compound, symmetry, theory, f ion's valence in the Hubbard-I limit, "energy to bring an electron from the filled bands into the f shell, in the Hubbard-I limit [eV]"
Pr2Zn3Ge6, Cmcm, "the Hubbard-I limit (on PBEsol, with multiplets scaled to measurement)", 3, 2.4